With DD-RSH-CAM with spin-orbit coupling, we obtain for PbGa2O4 (Ama2, No. 40) an offset of the lowest direct gap above the band gap calculated with DD-RSH-CAM of 0.06 eV.
With an independent-particle absorption spectrum (r2SCAN, shifted to G0W0's gap), we obtain for Te2Se (P63mc, No. 186) a long-wavelength birefringence in the independent-particle approximation of 0.413, a spread in the absorption edge across light polarizations of 0.12 eV, a zero-frequency IPA refractive index n(0) of 5.46, a high-frequency dielectric constant ε∞ in the independent-particle approximation of 29.79 and a calculated energy of the absorption threshold above the fundamental gap of 0.07 eV.
Calculations on CdGaSbTe (Pmn21, No. 31) with HSE06 hybrid DFT yield a calculated lowest direct bandgap of 0.94 eV, a calculated E_gap with SO coupling of 0.71 eV, a volumetric mass density of 5.61 g/cc and a decomposition energy (negative if stable) of 34 meV/atom.
Calculations on Bi4Ga2S9 (P-3c1, No. 165) with HSE06+D3 yield a heat of formation of -0.41 eV/atom.
When BPO4 (I-4) is measured, the electronic permittivity is 2.7 (tetragonal I-4, single crystal, in the basal plane, 300 K, FTIR reflectivity). With HSE06 hybrid DFT, we obtain for cristobalite-type BPO4 (I-4) an electronic part of the relative permittivity (εel) of 2.45, a lowest optical phonon frequency at Γ of 227 cm-1 and a highest phonon frequency at Γ with the non-analytical term correction of 1298 cm-1.
With HSE06+D3, we obtain for Cs2AgGaF6 (R-3m, No. 166) a calculated energy band gap of 4.97 eV.
Calculations on LaNi2B2 (I4/mmm) (spin-orbit: if heavy) with r2SCAN meta-GGA yield an electrical resistivity due to phonon scattering at 300 K along the least resistive direction of 20.06 μΩ cm, a ratio of the largest to the smallest principal resistivity of 1.27, a phonon contribution to the resistivity at 77 K from Ziman's formula with the r2SCAN functional and any spin-orbit coupling (SOC) correction of 3.02 μΩ cm, a phonon-limited TCR at 300 K (r2SCAN, including any SOC correction) of 0.396 % per K, an electron transport relaxation time τtr at 300 K (Drude model, r2SCAN, incl. any SOC correction) of 9.0 fs and a r²SCAN intraband plasma frequency with spin-orbit coupling correction, if any of 5.02 eV.
Calculations on AcNiZn2 (Pnma, No. 62) with r2SCAN meta-GGA yield a bulk modulus B0 of 67 GPa.
With r2SCAN+rVV10, we obtain for La3NiGa10 (Pmmm, No. 47) a magnetic moment per atom of 0.00 μB per atom.
With r2SCAN meta-GGA, we obtain for α-beryllium nitride an electronic contribution to the dielectric constant from r2SCAN of 4.31.
As measured, ZnGa2Te4 (I-4) has a band gap of 1.35 eV (defect chalcopyrite, 298 K, structure uncertain). With r2SCAN with spin-orbit coupling, we obtain for defect chalcopyrite zinc gallium telluride (I-4, No. 82) a bandgap computed using r2SCAN with SOC of 1.21 eV.
Calculations on SrSn3S4 (Pm, No. 6) with HSE06 hybrid DFT yield a calculated lowest direct bandgap of 1.18 eV and a calculated E_gap with SO coupling of 1.13 eV.
Calculations on MnIn2F6 (P-1, No. 2) with HSE06+D3 yield a heat of formation of -2.53 eV/atom.
With r2SCAN+rVV10, we obtain for the (010) surface of BrF3 (Cmc21) a surface energy γ of 0.22 J/m2.
Experiment gives SrGeO3 (C2/c) a band gap of 5.2 eV (optical transmission). Experiment gives SrGeO3 (cubic perovskite, Pm-3m) a smallest direct gap of 3.5 eV. Calculations on α-strontium germanate with HSE06 hybrid DFT yield a calculated lowest direct bandgap of 5.34 eV and a calculated E_gap with SO coupling of 5.29 eV.
With r2SCAN meta-GGA, we obtain for ScInF6 (R-3, No. 148) a volumetric mass density of 3.72 g/cc, a decomposition energy (negative if stable) of 1 meV/atom and an atomization energy per atom of 4.99 eV/atom.
Calculations on PbLa3O6 (R-3, No. 148) with HSE06 hybrid DFT yield a mean atomic volume of 17.9 Å3/atom.
With HSE06 hybrid DFT, we obtain for Ba2Zr3S8 (C2/m, No. 12) a calculated energy band gap of 2.40 eV.
With r2SCAN meta-GGA, we obtain for Sc4TaRu5 (P4/mmm, No. 123) a modulus of rigidity (G) of 77 GPa and a Young modulus of 202 GPa.
Calculations on Cu6Mn9O20 (C2/m, No. 12) with r2SCAN+U (remark: the magnetic order is undecided) yield a largest local moment of 3.47 Bohr magnetons, a magnetic polarization J of 0.93 T and a ferromagnetic stabilization energy relative to the lowest competing magnetic order of -10 meV per magnetic atom.
Calculations on ordered Cd0.5Zn0.5Se (P-4m2, No. 115) with r2SCAN meta-GGA yield a calculated Kane energy EP of the lowest direct interband transition of 7.25 eV.
Calculations on In5S7 (C2/m, No. 12) with r2SCAN meta-GGA yield a minimum over directions of the phonon-limited resistivity ρ at 300 K (r2SCAN, with SOC correction if any) of 45.12 μΩ cm.
With r2SCAN meta-GGA, we obtain for δ-FeAl3Si2 (001) (Pbcn, No. 60) (spin polarisation off) a surface energy γ of 1.43 J/m2.
With r2SCAN's bands fitted to HSE06's (without spin-orbit coupling), we obtain for Ba3W2O9 (R-3c) (temperature: 900, bands: hse06, carriers: electrons, doping: 19) a HSE06 bandgap used in the calculation of 5.03 eV.
Calculations on ordered CuInTe0.5S1.5 (C2, No. 5) with r2SCAN meta-GGA yield a lattice contribution to the thermal conductivity at 300 K, maximized over direction (Boltzmann equation, r2SCAN functional) of 6.67 W/m-K.
With r2SCAN+rVV10, we obtain for PbAl2S4 (Cccm, No. 66) a heat of formation of -1.12 eV/atom.
With r2SCAN+rVV10, we obtain for Ba2Rh2Sn (C2/c) a volumetric mass density of 7.62 g/cc, a decomposition energy (negative if stable) of 3 meV/atom, an atomization energy per atom of 4.42 eV/atom and a D(EF) of 0.59 per eV per atom.
Calculations on ordered Mg0.75Zn0.25Te (I-42m, No. 121) (temperature: 300) with Boltzmann equation in r2SCAN+rVV10 yield an isotropically averaged lattice contribution to the thermal conductivity at 300 K (vdW-corrected r2SCAN) of 11.04 W/m-K, a lattice contribution to the thermal conductivity along the least conducting axis at 300 K, calculated by solving the BTE with the r²SCAN functional of 10.77 W/m-K, an anisotropy factor κ_lat(max)/κ_lat(min) at T = 300 K from the BTE with the r2SCAN meta-GGA of 1.04, a mean ratio of phonon line width to phonon frequency at 300 K (DFT-BTE, r2SCAN) of 0.97 % and a Wigner coherence term as a fraction of the total lattice thermal conductivity at 300 K (r2SCAN, Boltzmann transport) of 0.84 %.
Calculations on Er2Sc3S6 (C2/m, No. 12) with isotropic Eliashberg theory in r2SCAN yield an isotropic Eliashberg Tc of 0.3 K.
With linear response in PBEsol, we obtain for Nb2BN (Cmcm) an electron-phonon coupling constant λ of 0.49.
With Boltzmann equation in r2SCAN, with Li's mass set to 23, we obtain for LiPmTe2 (P3m1, No. 156) (temperature: 300, mass of: Li, mass: 23.0) a relative coherence contribution to the lattice thermal conductivity at 300 K (BTE, r2SCAN, one element's mass changed) of 1.66 %, a four-phonon scattering fraction for heat-carrying modes at 300 K from the Boltzmann transport equation with r2SCAN and an altered atomic mass for one element of 11.4 %, a mean free path Λ50 at which the normalized cumulative κ_lat reaches 0.5 (r²SCAN BTE, one element's mass modified, T = 300 K) of 37.1 nm, a κph,a (300 K, r2SCAN BTE, modified mass for one atomic species) of 3.71 W/m-K, a b-direction κph at 300 K from the Peierls–Boltzmann equation at the r²SCAN level, with one element assigned a different atomic mass of 3.71 W/m-K and a lattice thermal conductivity along the c axis at 300 K (BTE, r2SCAN, one element's mass modified) of 1.57 W/m-K.
Calculations on MgAl2GeN4 (Pmn21) (carriers: electrons) with a model fitted to full electron-phonon transport (PBEsol, on bands fitted to HSE06's) yield an optimized power factor S²σ for electron doping (directional mean, model calibrated on full matrix elements) of 14 μW/(cm K²).